Calculated properties

rhombohedral PbZnSeTe in R3m by SevenNet-l3i5 (machine-learned potential) (remark: without LO-TO splitting) => highest zone-center phonon 178 cm-1
nickel chloride, atomically thin sheet, biaxially strained in plane by -1.2% by PBE => electron affinity 5.44 eV
rhombohedral Ge$_5$Si$_9$ in R3m by PET-MAD-S 1.6 (machine-learned potential) => formation energy 0.01 eV/atom
monoclinic Au$_2$CuInSn$_4$ in P2/m by PET-OMat-S (machine-learned potential) (remark: without LO-TO splitting) => highest zone-center phonon 177 cm-1
thortveitite-type indium germanate in C2/m, uniaxial strain ∥ [100]: -1.6% by PBE => hole mass (harmonic mean over directions) 1.432 m_e, energy relative to the unstrained cell 1.372 meV/atom, uniaxial stress, positive in tension -1.891 GPa
rhombohedral ZrTa$_4$W$_3$C$_8$ in R3m, -2.4% biaxial strain parallel to (0001) by PET-MAD-S 1.6 (machine-learned potential) => energy relative to the unstrained cell 17.71 meV/atom, mean in-plane stress, positive in tension -9.765 GPa
rhombohedral CdBe$_3$SSe$_3$ in R3m by PBEsol => formation energy -0.71 eV/atom
monoclinic Mg$_3$Zn$_2$CdO$_6$ in Pm, uniaxial strain ∥ [010]: -1.6% by PBEsol => energy relative to the unstrained cell 1.117 meV/atom, uniaxial stress, positive in tension -1.716 GPa
trigonal PdAu$_2$Bi in P3m1, at 8 GPa by LDA => density of states within about 0.2 eV of the Fermi level 0.343 states/eV per atom
orthorhombic Y$_3$Sc$_3$FeSb$_2$ in Amm2, uniaxial strain ∥ [010]: -1% by PET-OMat-S (machine-learned potential) => energy relative to the unstrained cell 0.491 meV/atom, uniaxial stress, positive in tension -0.656 GPa
orthorhombic Zn$_7$S$_6$Se in Imm2 by HSE06 => computed smallest direct gap 3.011 eV
3C-gallium phosphide by PBE (remark: without LO-TO splitting) => highest zone-center phonon 353 cm-1 [experiment: highest zone-centre phonon 367 cm⁻¹ (zinc blende, Raman spectroscopy)]
triclinic ordered ZrBr$_{1.5}$Cl$_{2.5}$ in P1, +1% biaxial strain parallel to (001) by r2SCAN => computed band gap 3.46 eV
tetragonal RbMoRuAs$_2$ in I-4m2, uniaxial strain ∥ [110]: +0.8% by PBE => lattice constant a 3.899 Å, lattice constant c 15.47 Å, density 6.106 g/cm³, mean distance to the nearest neighbour 2.741 Å, shortest distance from Rb to its first shell of neighbours 3.537 Å, longest distance from Rb to its first shell of neighbours 4.331 Å
tetragonal Cd$_3$F$_2$Br$_4$ in I4/mmm by PBEsol (remark: doubtful) => hole mass (harmonic mean over directions) 1.357 m_e
rhombohedral ordered Cd$_{0.4}$Zn$_{0.6}$S in R3m, -3% biaxial strain parallel to (11-20) by mBJ => electron effective mass 0.27 m_e
orthorhombic zinc germanium nitride in Pna2$_1$ by AM05 => volume 11.4 Å³/atom [experiment: volume 11.40 Å³/atom (diffraction)]
trigonal Pb$_3$Si$_3$C$_4$Ge$_2$ in P3m1 by PBE => density of states within about 0.4 eV of the Fermi level 0.179 states/eV per atom
monoclinic ordered NbAs$_{0.25}$P$_{0.75}$ in C2 by r2SCAN => volume 16.3 Å³/atom
rhombohedral RbSn$_2$N$_3$O$_{12}$ in R-3 by PBEsol => electron effective mass 1.22 m_e
MgAgP in Pnma, +1.5% biaxial strain in the (001) plane by PBE (remark: without LO-TO splitting) => highest zone-center phonon 304 cm-1
tetragonal MoGeSi in I4mm by SevenNet-0 (machine-learned potential) (remark: without LO-TO splitting) => highest zone-center phonon 295 cm-1
trigonal ordered Mg$_{0.5}$Cd$_{0.25}$Zn$_{0.25}$Te in P3m1 by PET-OMAD-S+D3(BJ) (machine-learned potential) (remark: without LO-TO splitting) => highest zone-center phonon 286 cm-1
hexagonal HfSiC$_2$ in P6$_3$mc, uniaxial strain ∥ [11-20]: -1.5% by r2SCAN => computed band gap 1.24 eV